Computed values

compound  space group  method  remark  magnetization M [μB/atom]  experiment
UON  F-43m, #216  r2SCAN  -  0.3  -
GdIr4Si  Cmmm, #65  r2SCAN  -  1.2  -
Mn3Fe3GeP2  P-6, #174  r2SCAN  -  1.5  -
Sc3Ir2  R-3, #148  r2SCAN  -  0.0  -
CsTaI6  P-31c, #163  r2SCAN+rVV10  -  0.0  -
Pb2(C2O4)Cl2  C2/m, #12  HSE06  -  0.0  -
NaAs4O6Cl  P6/mmm, #191  r2SCAN+rVV10  -  0.0  -
LaAgSe2  Amm2, #38  HSEsol  -  0.0  -
TiVSb  P6_3/mmc, #194  PBE  -  0.0  -
V7Be  Pm-3, #200  PBE  -  0.0  -
SrRuOF4  C2/c, #15  r2SCAN  -  0.0  -
W2IrB  Cmcm, #63  PBE  -  0.0  -
Ni5MnO6  P-3m1  r2SCAN+U  -  0.0  -
Na3GdMn2O6  C2/m, #12  r2SCAN+U+rVV10  -  0.0  -
CsAu3S2  R-3m  r2SCAN  -  0.0  -
AgNi(SO4)2  P-1, #2  r2SCAN+U  -  0.1  -
Rb2Tl8S5  P1, #1  r2SCAN+rVV10  -  0.0  -
CdI2-type PbI2  -  r2SCAN  -  0.0  -
Li2CoNi3Ge2  P-4m2  r2SCAN  -  0.0  -
RbNaPtAs2  Cmme, #67  r2SCAN  -  0.0  -
La2Cu9Al8  R-3m, #166  PBE  -  0.0  -
Sr4Zn2Sn3N8  P-3m1, #164  r2SCAN  -  0.0  -
MnCo3  P6_3/mmc, #194  r2SCAN  -  2.2  Co0.75Mn0.25 (alloy, Fm-3m): saturation moment per atom = 0.5 μB (magnetisation)
TmAuIn  P-62m, #189  PBE  4f moments left out  0.0  -
TlMn3O6  C2/m, #12  r2SCAN+rVV10  -  0.0  -
Li6MgMoO6F2  Immm, #71  r2SCAN  -  0.0  -
Eu(OH)2I  P2_1/m, #11  r2SCAN+rVV10  the magnetic order is undecided  1.0  -
KCuZrTe3  Cmcm, #63  PBE  -  0.0  -
GeBr3  C2/m, #12  HSE06+D3  -  0.0  -
LiPOF4  C2/c, #15  HSE06  -  0.0  -
AgNi2Cl6  C2/m, #12  r2SCAN  the magnetic order is undecided  0.0  -
NaHgF4  I-4m2, #119  HSE06  -  0.0  -